First-principles data

Formula & Space group & Case & experimental value & Theory & Remark & Theoretical min. direct gap [eV] \\
\hline
phosphorus pentaselenide & P2$_1$/c & r2SCAN+rVV10 optimized structure & - & G₀W₀@HSE06 & - & 2.60 \\
beryllonite (sodium beryllium phosphate) & - & - & - & BLYP & - & 5.51 \\
β-alumina (NaAl$_{11}$O$_{17}$) & - & - & band gap 6.0 eV (β-alumina) & PBE0 & - & 7.23 \\
vanadyl molybdate & P4/n & at the r2SCAN+U+rVV10 geometry & optical gap 0.9 eV (direct allowed plot, lower of two edges, photoacoustic spectroscopy) & GLLB-SC & - & 2.75 \\
MnWO4 & P2/c & on the r2SCAN+U structure & - & r²SCANh & - & 3.06 \\
InKS$_2$ & C2/c & r2SCAN+rVV10 optimized structure & - & CAM-B3LYP & - & 5.92 \\
cubic zirconium tungstate & P2$_1$3 & based on the r2SCAN crystal structure & band gap 4.0 eV & r²SCANh & - & 5.07 \\
Tl2Hg3Se4 & C2/c & on the r2SCAN+rVV10 structure & optical gap 1.57 eV (at an unstated temperature) & G₀W₀@r²SCAN & - & 2.00 \\
zirconium trichloride & P6$_3$/mcm & - & - & B3LYP & it relaxed far from the starting structure & 1.57 \\
barium hexaboride & Pm-3m & - & - & PBE0 & - & 1.04 \\
BaZnP2O7 & P-1 & - & - & PBE0 & - & 7.21 \\
CsGeB$_3$O$_7$ & Pna2$_1$ & - & band gap 5.76 eV & HSEsol & - & 6.74 \\
orthorhombic LaInO3 & Pnma & - & - & DFT-LDA & - & 3.02 \\
Bi$_2$Mg$_2$Ca & P-3m1 & r2SCAN+rVV10 optimized structure & - & evGW0 & - & 1.54 \\
K$_2$CeP$_2$O$_8$ & I4$_1$/amd & based on the r2SCAN crystal structure & K2CeP2O8 (P21/c): band gap 2.46 eV (optical absorption) & HSE06 hybrid DFT & - & 3.16 \\
rhombohedral CsGeBr3 & R3m & - & - & r²SCAN0 & - & 2.97 \\
Rb2In2(Te4O10)(TeO3)2 & P-1 & - & - & vdW-DF-cx & - & 2.99 \\
SnGeS3 & P21/c & - & band gap 2.23 eV & vdW-DF-cx & - & 1.55 \\
palladium(II) selenide & P4$_2$/mbc & based on the r2SCAN crystal structure & - & r²SCAN0 & - & 1.70 \\
LBO (LiB3O5) & Pna21 & on the r2SCAN structure & band gap 7.78 eV (298 K, direct) & CAM-B3LYP & - & 11.61 \\
Tl3AsSe3 & R3m & on the r2SCAN+rVV10 structure & band gap 1.3 eV & G₀W₀@r²SCAN & - & 1.41 \\
Mn$_2$BaSb$_2$ & I4/mmm & - & band gap 0.41 eV (tetragonal ThCr2Si2-type, four-probe electrical resistivity) & HSE06+D3 & D3 may have made this false & 0.85 \\
HgCs$_2$Se$_2$ & Pbam & - & band gap 2.9 eV (powder, diffuse reflectance) & r²SCANh & - & 2.88 \\
ScCl3 & R-3 & - & - & HSEsol & - & 5.46 \\
pyrochlore lanthanum hafnate & - & - & - & LAK & - & 4.91 \\
AgIO3 & Pca21 & - & band gap 3.4 eV (approximate value) & BEEF-vdW & it relaxed far from the starting structure & 2.74 \\
CeNaP$_2$Se$_6$ & P2$_1$/c & r2SCAN+rVV10 optimized structure & - & HSE06 hybrid DFT & - & 2.91 \\
orpiment (arsenic trisulfide) & - & - & As2S3 (phase not stated): smallest direct gap 2.9 eV (single crystal, optical absorption and reflectivity) & r²SCAN0 & - & 4.07 \\
pyrite-type zinc disulfide & - & - & - & HSE06 hybrid DFT & - & 2.94 \\
gallium fluoride & R-3c & based on the r2SCAN crystal structure & band gap 9.8 eV & r²SCAN0 & - & 9.17 \\
rock-salt sodium bromide & Fm-3m & - & band gap 7.5 eV (NaCl structure) & r²SCAN0 & - & 6.57 \\
Sm2Ti2O5S2 & I4/mmm & - & band gap 2.13 eV & B3LYP & 4f levels left out & 2.26 \\